Computed values

r2SCAN+SOC gives zinc-blende TiC [F-43m] a calculated smallest direct gap of 0.675 eV.
GLLB-SC gives trigonal CaMgTe2 [P3m1, trigonal] ((0001) plane strained biaxially by +3.6%, remaining dimensions unchanged) a calculated smallest direct gap of 4.209 eV.
PBE+U predicts that LaNi2VO7 [Pmmn] has a net magnetic moment of 0.00 μB/atom.
HSE predicts that cubic gallium arsenide has a calculated band gap of 1.03 eV. In the lab, GaAs (F-43m) shows a band gap of 1.4 eV (300 K).
GGA-PBEsol predicts that orthorhombic ordered Ge0.5Si0.5O2 [C222_1, orthorhombic] ([001] axis strained uniaxially by -1%) has a calculated smallest direct gap of 4.142 eV.
DFT-LDA predicts that LiIO3 [P63] (+1% uniaxial strain along [0001]) has an energy relative to the unstrained cell of 0.222 meV/atom and a uniaxial stress, positive in tension of 0.643 GPa.
MACE-MPA-0 (machine-learned potential) predicts that tetragonal ZrAgZnC2 [I-4m2, tetragonal] (1.5 GPa) has a volume of 18.8 Å³/atom.
GGA-PBEsol predicts that trigonal ordered MoSe1.5Te0.5 [P3m1, trigonal] has a calculated smallest direct gap of 1.111 eV. When MoSe1.5Te0.5 (alloy, P63/mmc) is measured, the optical gap is 1.42 eV (1 layer, photoluminescence peak).
PET-MAD-S 1.6 (machine-learned potential) gives tetragonal ordered Mg0.5Zn0.5O [P-4m2, tetragonal] (under biaxial strain of -0.5% in the (001) plane) an energy relative to the unstrained cell of 0.176 meV/atom and a mean in-plane stress, positive in tension of -0.494 GPa.
PET-OMat-S (machine-learned potential) predicts that M'-yttrium tantalate (under biaxial strain of -3.6% in the (001) plane) has an energy relative to the unstrained cell of 26.04 meV/atom and a mean in-plane stress, positive in tension of -9.909 GPa.
MACE-MPA-0 (machine-learned potential) gives orthorhombic CaCoOS [Cmcm, orthorhombic] a shear modulus (Hill average) of 26.74 GPa, a Young's modulus (Hill average) of 71.86 GPa, a Poisson's ratio (Hill average) of 0.343, a longitudinal speed of sound in a polycrystal of 5.463 km/s, a transverse speed of sound in a polycrystal of 2.668 km/s and an elastic Debye temperature of 352.3 K.
HSE06@PBE predicts that sillimanite (Al2SiO5) ([001] axis strained uniaxially by +2%) has a calculated band gap of 6.91 eV. In the lab, unstrained Al2SiO5 (Pnma) shows a band gap of 9.1 eV (single crystal, XPS valence edge plus core-level electron energy loss onset).